{"compound": "Mg₂ZnO₃", "space_group": "#139", "system": "F_O (next to 2 Mg and 4 Zn), 1-in-15 replacement", "method": "PBE+D3", "theoretical widest DOS gap near the Fermi level EF [eV]": 2.197, "theoretical E_gap (HOMO-LUMO) [eV]": 0.000}
{"compound": "ordered In₀.₂₅Ga₀.₇₅S", "space_group": "#156", "method": "r2SCAN0", "theoretical widest DOS gap near the Fermi level EF [eV]": 3.008, "theoretical E_gap (HOMO-LUMO) [eV]": 3.008}
{"compound": "Mg₂ZnPAs", "space_group": "#156", "system": "V_P⁰, 30-atom supercell", "method": "HSE06", "theoretical widest DOS gap near the Fermi level EF [eV]": 1.013, "theoretical E_gap (HOMO-LUMO) [eV]": 0.000, "total magnetic moment per cell [μB]": 1, "largest atomic spin magnetic moment [μB]": 0.056}
{"compound": "ferroelectric LiNbO₃", "space_group": "#161", "method": "PBEsol", "theoretical widest DOS gap near the Fermi level EF [eV]": 3.501, "theoretical E_gap (HOMO-LUMO) [eV]": 3.501, "experiment": "band gap = 4.2 eV (trigonal, single crystal)"}
{"compound": "Li4SrSe2Br2", "space_group": "P4/mmm", "system": "Te substituting for Se, 1 in 8", "method": "HSE06@PBE", "theoretical widest DOS gap near the Fermi level EF [eV]": 3.567, "theoretical E_gap (HOMO-LUMO) [eV]": 3.567}
{"compound": "LaGd3O6", "space_group": "Pm", "system": "N substituting for O (site 1 of 6), 1 in 18", "method": "PBE", "theoretical widest DOS gap near the Fermi level EF [eV]": 2.132, "theoretical E_gap (HOMO-LUMO) [eV]": 0.486}
{"compound": "La₂O₂S", "space_group": "#12", "system": "V_S⁰, biaxially strained by +1.2% in the (101̄0) plane, cell of 30 atoms", "method": "PBE", "theoretical widest DOS gap near the Fermi level EF [eV]": 2.556, "theoretical E_gap (HOMO-LUMO) [eV]": 0.340}
{"compound": "β-MgCl₂", "space_group": "#164", "method": "rev-vdW-DF2", "theoretical widest DOS gap near the Fermi level EF [eV]": 5.379, "theoretical E_gap (HOMO-LUMO) [eV]": 5.379, "experiment": "MgCl2 (R-3m): band gap = 9.2 eV"}
{"compound": "3C-SiC", "system": "Al_Si, 1-in-27 replacement", "method": "PBE", "remark": "doubtful: the moment doesn't fit the electron count, so bands are partly filled on this k-mesh", "theoretical widest DOS gap near the Fermi level EF [eV]": 1.265, "theoretical E_gap (HOMO-LUMO) [eV]": 0.000, "experiment": "undoped SiC (3C, F-43m): band gap = 2.2 eV (298 K)"}
{"compound": "CdGa₂SnO₆", "space_group": "#164", "system": "V_Ga⁰, 30-atom supercell", "method": "PBEsol", "theoretical widest DOS gap near the Fermi level EF [eV]": 0.433, "theoretical E_gap (HOMO-LUMO) [eV]": 0.000}
{"compound": "AlB₆N₇", "space_group": "#146", "system": "C_N (site 2 of 3), 1-in-28 replacement", "method": "LDA", "theoretical widest DOS gap near the Fermi level EF [eV]": 2.412, "theoretical E_gap (HOMO-LUMO) [eV]": 0.626}
{"compound": "HfSSe", "space_group": "#10", "system": "V_Hf⁰ (next to 2 S and 4 Se), 24-atom supercell", "method": "PBE+D3(BJ)", "remark": "doubtful: the moment doesn't fit the electron count, so bands are partly filled on this k-mesh", "theoretical widest DOS gap near the Fermi level EF [eV]": 0.680, "theoretical E_gap (HOMO-LUMO) [eV]": 0.000}
{"compound": "wurtzite GaN", "system": "Hᵢ⁰, 36-atom supercell", "method": "SCAN", "theoretical widest DOS gap near the Fermi level EF [eV]": 2.333, "theoretical E_gap (HOMO-LUMO) [eV]": 0.000, "experiment": "undoped GaN (wurtzite, P63mc): band gap = 3.39 eV (298 K)"}
{"compound": "SnSSe", "space_group": "#156", "system": "Fᵢ⁰, 24-atom supercell", "method": "PBE+D3(BJ)", "theoretical widest DOS gap near the Fermi level EF [eV]": 0.490, "theoretical E_gap (HOMO-LUMO) [eV]": 0.000, "experiment": "SnSSe (alloy, P-3m1): band gap = 1.59 eV (nanostructure, diffuse reflectance)"}
{"compound": "H₃AlS₃", "space_group": "#19", "system": "V_S⁰ (site 1 of 3), 28-atom supercell", "method": "rSCAN", "theoretical widest DOS gap near the Fermi level EF [eV]": 3.239, "theoretical E_gap (HOMO-LUMO) [eV]": 3.239}
{"compound": "elpasolite (K₂NaAlF₆)", "method": "HSE06@PBE", "theoretical widest DOS gap near the Fermi level EF [eV]": 9.514, "theoretical E_gap (HOMO-LUMO) [eV]": 9.514}